Bi2Te2S, sheet, +1% biaxial strain in its plane | PET-OMAD-S+D3(BJ) (machine-learned potential) | E(ε) − E(0): 1.340 meV atom⁻¹ | average in-plane stress (tensile positive): 0.708 N/m
WReTe4 (P-6m2), at 0.5 GPa | PBEsol | mean density of states in a window of roughly ±0.2 eV centred on E_F: 0.549 states/eV per atom | near-E_F spin polarization: 22.37 % | highest spin magnetic moment among all atomic sites: 0.436 Bohr magnetons
rock-salt titanium monocarbide (Fm-3m) | WC | mean density of states in a window of roughly ±0.2 eV centred on E_F: 0.149 states/eV per atom
CuAsSe2 (I-42d) | AM05 | ΔE_f: 0.08 eV per atom [experiment: CuAsSe2 (phase not stated): formation enthalpy = -73.8 kJ/mol, or -0.191 eV/atom (298 K, EMF)]
NaO4I (I4_1/a), +2.4% [110] uniaxial strain, lateral dimensions fixed | CHGNet 0.3.0 (machine-learned potential) (remark: without LO-TO splitting) | top zone-centre optical mode: 751 cm^-1 [experiment: unstrained NaO4I (I41/a): highest zone-centre phonon = 847.3 cm⁻¹ (powder, 293 K, Raman)]
gamma-nickel | PBE | mean density of states in a window of roughly ±0.2 eV centred on E_F: 1.689 states/eV per atom | mean carrier speed at the Fermi energy: 2.826 10⁵ m/s | near-E_F spin polarization: -79.50 % | highest spin magnetic moment among all atomic sites: 0.629 Bohr magnetons [experiment: ordered moment = 0.62 μB (for Ni, neutron scattering)]
scandium bismuth aluminum oxide (ScBi2AlO6) (R3), biaxial ε_∥ = +2%, (0001) plane | PBEsol | electron effective mass: 0.58 m0
SrAl2HfO6 (P4/mmm) | r2SCAN+rVV10 | electron effective mass: 0.59 m0
ordered Zr0.5Ti0.5N (P2/m) | optB86b-vdW | mean density of states in a window of roughly ±0.4 eV centred on E_F: 0.381 states/eV per atom
NbSiC2 (P3m1) | PET-MAD-S 1.6 (machine-learned potential) | shear modulus (VRH average): 103.4 GPa | Young's modulus E in the Hill approximation: 264.2 GPa | elastic stiffness constant C11: 350.8 GPa | elastic stiffness constant C12: 90.05 GPa | elastic stiffness constant C13: 126.4 GPa | elastic stiffness constant C33: 409.9 GPa
ordered ScIn0.5Al0.5O3 (R3) | LDA (remark: doubtful: it includes the strain energy of another functional's geometry) | ΔE_f: -3.21 eV per atom
ordered CoGe0.5Si0.5 (P2_1), biaxial ε_∥ = +1%, (001) plane | PET-OMAD-S+D3(BJ) (machine-learned potential) | volume per atom: 11.0 A^3/atom